Calculations on hexagonal boron nitride (under uniaxial strain of -2.4% in the [1-100] direction, other dimensions fixed) with r²SCAN yield a theoretical smallest direct gap of 4.227 eV. Measurements on BN (hexagonal (layered), P63/mmc) find a smallest direct gap of 6.42 eV (film, 300 K, photocurrent excitation spectroscopy).

Calculations on Ge3Si3N8 (P-6) (ε_[0001] = +2%, uniaxial) with PBE0@PBE yield a theoretical smallest direct gap of 5.399 eV.

With rev-vdW-DF2, we obtain for Hg2Pb2S3Se (P3m1) a theoretical smallest direct gap of 0.285 eV.

Calculations on TiSi2O6 (C222) (at a pressure of 4 GPa) with PW91 yield a theoretical smallest direct gap of 4.481 eV.

With HSE06@PBE, we obtain for cadmium metastannate (CdSnO3) (Cm) (+1% (100) biaxial strain) a theoretical smallest direct gap of 1.780 eV. Experiment gives unstrained CdSnO3 (Pnma) an optical gap of 3.0 eV (at an unstated temperature).

With GW (G0W0@PBE), we obtain for InGa5P3As3 (Cm) (-0.75% biaxial strain in the (001) plane) a theoretical smallest direct gap of 1.447 eV.

With HSE06@PBE, we obtain for GeHfO3 (Pm-3m) a theoretical smallest direct gap of 3.036 eV.

With optB88-vdW, we obtain for Mo2SSe3 (P3m1) a theoretical smallest direct gap of 1.070 eV.

Calculations on defect chalcopyrite zinc indium selenide with PW91 yield a theoretical smallest direct gap of 0.957 eV. As measured, it has a smallest direct gap of 1.82 eV (thiogallate, 300 K, optical).

Calculations on Zr3HfO8 (I4/mmm) with HSEsol yield a theoretical smallest direct gap of 4.957 eV.

With DFT-LDA, we obtain for KLaSn2O6 (P4/mmm) (+3% biaxial strain in the (001) plane) a theoretical smallest direct gap of 1.562 eV.

Calculations on kesterite-type CZGSe with r²SCAN yield a theoretical smallest direct gap of 0.311 eV. In the lab, it shows a band gap of 1.38 eV (powder, diffuse reflectance).

With HSE, we obtain for AlIn2N3 (Cmc2_1) (-0.8% (100) biaxial strain) a theoretical smallest direct gap of 1.972 eV.

Calculations on ZrHfPb2O6 (P4/mmm) with r2SCAN+rVV10 yield a theoretical smallest direct gap of 2.850 eV.

With GW (G0W0@PBE), we obtain for marcasite-type OsP2 (Pnnm) (+2% uniaxial strain along [100], other dimensions held) a theoretical smallest direct gap of 1.273 eV.

With GGA-PBE, we obtain for TaSbO5 (Cmcm) a theoretical smallest direct gap of 0.870 eV.

Calculations on AlGaY6N8 (P3m1) (same cell size and shape as In6GaAlN8) with GGA-PBEsol yield a theoretical smallest direct gap of 1.263 eV.

With PBE+D3(BJ), we obtain for Mo3WSe8 (P-6m2) (ε_[1-100] = -1%, uniaxial) a theoretical smallest direct gap of 1.408 eV.

Calculations on SnMgO2 (P4mm) (at 3 GPa) with PBE+D3(BJ) yield a theoretical smallest direct gap of 1.696 eV.

Calculations on dipotassium telluride (K2Te) (P6_3/mmc) with HSE06@PBE yield a theoretical smallest direct gap of 2.556 eV.

Calculations on gallium monosulfide (GaS) (P-6m2) (same cell size and shape as GaSe) with HSE06@PBE yield a theoretical smallest direct gap of 1.596 eV. In the lab, unstrained GaS (P63/mmc) shows a smallest direct gap of 2.92 eV (modulated reflectance at room temperature).

Calculations on Ga3AlO6 (Cm) (+2% uniaxial strain along [001], other dimensions held) with HSE06@PBE yield a theoretical smallest direct gap of 4.382 eV. Measurements on Al0.5Ga1.5O3 (alloy, monoclinic beta, C2/m) find a band gap of 5.15 eV (film, XPS energy loss onset).

Calculations on InAl5As6 (Cm) with GW (G0W0@PBE) yield a theoretical smallest direct gap of 2.157 eV.

With WC, we obtain for MoSeTe (P-3m1) a theoretical smallest direct gap of 1.240 eV.

With PBE0@PBE, we obtain for GaBiS3 (R3c) a theoretical smallest direct gap of 2.189 eV.

With r2SCAN+D3(BJ), we obtain for ZrHf2S3Se3 (P3m1) (+1.5% (0001) biaxial strain) a theoretical smallest direct gap of 1.432 eV.

With HSE, we obtain for WSrBa2O6 (R-3) (ε_[0001] = -0.5%, uniaxial) a theoretical smallest direct gap of 4.468 eV.

With GW (G0W0@PBE), we obtain for CaNa2OF2 (P4/mmm) a theoretical smallest direct gap of 4.514 eV.

With GGA-PBEsol, we obtain for CdPbSSe (R3m) (+3% (11-20) biaxial strain) a theoretical smallest direct gap of 0.909 eV.

Calculations on beta-bismuth fluoride (-4.5% (001) biaxial strain) with HSE06@PBE yield a theoretical smallest direct gap of 5.808 eV.

Calculations on TiHfS4 (P-4m2) (at a pressure of 16 GPa) with GGA-PBE (remark: doubtful: the gap is so narrow that the bands may be crossed or inverted) yield a theoretical smallest direct gap of 0.310 eV.

With GGA-PBEsol, we obtain for Cd2MgS2Se (P3m1) (-1.6% (11-20) biaxial strain) a theoretical smallest direct gap of 1.006 eV.